Simulation summary

compound	space group	case	experiment	method	remark	result
Sc4YN5	I4/mmm	-	-	PBEsol	-	mean atomic volume 11.9 A^3/atom
CoCl2	C2/m	-	CoCl2 (R-3m): volume = 21.09 Å³/atom (diffraction)	r2SCAN+rVV10	-	mean atomic volume 20.6 A^3/atom
LiCuBr2	P-4m2	biaxially strained by +1.5% in the (001) plane, cell otherwise fixed	-	PBE+D3(BJ)	without LO-TO splitting	maximum zone-center phonon frequency (no LO-TO splitting) 330 cm^-1
ZrFeC4	I4/mmm	-	-	PBE	-	net magnetization 0.10 Bohr magnetons per atom
TaVNb2S8	-	sheet	-	PBEsol	-	net magnetization 0.11 Bohr magnetons per atom
Zr2PdNi	P4/mmm	-	-	r²SCAN	-	calculated energy gap 0.00 eV
Ru2GeSi	Pmn21	on the lattice of Ni2GeSi	-	PBE	-	mean nearest-neighbor separation 2.382 angstrom; mean bond length between the Ru site and its 10 nearest neighbours 2.548 angstrom
NiAgCo2	P4/mmm	-	-	rSCAN	-	net magnetization 1.12 Bohr magnetons per atom
rutile HfO2	-	-	HfO2 (P21/c): volume = 11.53 Å³/atom (diffraction)	PET-OMAD-S+D3(BJ) (machine-learned potential)	-	mean atomic volume 12.2 A^3/atom
GaS	P63mc	in the GaSe lattice	unstrained GaS (phase not stated): band gap = 2.5 eV (indirect, bulk)	rev-vdW-DF2	-	calculated energy gap 0.77 eV
Ga4Al3As7	R3m	R3m configuration, 14% heteroatomic pairs	-	PET-MAD-S 1.6+D3(BJ) (machine-learned potential)	-	mean atomic volume 22.5 A^3/atom
Ni2SiGe	P4/mmm	-	-	LDA	-	calculated energy gap 0.00 eV